With DFT (PBEsol), we obtain for the (10-11) CdAl4 surface [R-3m, No. 166] (5.0 Å thick film) a work function Φ of 4.1 eV.
With DFT (LDA), we obtain for the (111) surface of NaTh3 [Pm-3m] (14.3 Å film) a work function Φ of 3.6 eV.
With MS2, we obtain for the (110) beta-GaCo surface (16.3 Å thick film) a work function Φ of 4.9 eV.
With DFT (PBEsol), we obtain for the (111) Fe surface [Fm-3m, No. 225] (7.9 Å thick film) (remark: doubtful) a work function Φ of 5.2 eV. When Fe (Im-3m) is measured, the work function is 4.81 eV ((111) face).
With DFT (r2SCAN), we obtain for the (001) Ta2C surface [Fd-3m, No. 227] (6.6 Å thick film) a work function Φ of 4.2 eV.
Calculations on the (10-10) surface of L11 NiCu [R-3m] (5.7 Å film) with optB88-vdW yield a work function Φ of 4.9 eV.
With revPBE, we obtain for the (001) surface of TiB [Pnma] (4.5 Å film) a work function Φ of 3.3 eV.
With DFT (PBEsol), we obtain for the (001) B31 NiSi surface (11.3 Å thick film) a work function Φ of 4.5 eV. As measured, NiSi (Pnma) has a work function of 4.84 eV (approximate value).
Calculations on a neutral Ge vacancy (VGe) in a sheet of GeBi2Te4 (simulation box of 28 atoms) with DFT (PBEsol) (remark: doubtful) yield a work function Φ of 5.3 eV.
With DFT (PBEsol), we obtain for a Sn dopant on a Bi site (SnBi) in a sheet of BiSbTe3 (1/4 substitution) a work function Φ of 5.1 eV.
Calculations on the (100) PdNiSi2 surface [Pmn21, No. 31] (6.8 Å thick film) with DFT (PBE) yield a work function Φ of 4.6 eV.
Calculations on the (110) β-LiPb surface [Pm-3m, No. 221] (12.6 Å thick film) with DFT (r2SCAN) yield a work function Φ of 3.8 eV.
With DFT (r2SCAN), we obtain for the (010) surface of HfZr3O8 [Immm] (3.5 Å film) a work function Φ of 5.8 eV.
With WC, we obtain for the (001) B27 TiSi surface (7.4 Å thick film) a work function Φ of 3.8 eV.
With DFT (PBEsol), we obtain for the (10-10) TiWGe surface [P-62m, No. 189] (6.1 Å thick film) a work function Φ of 4.3 eV.
Calculations on the (010) Ni2GeSi surface [P21/m, No. 11] (6.8 Å thick film) with optB86b-vdW yield a work function Φ of 4.8 eV.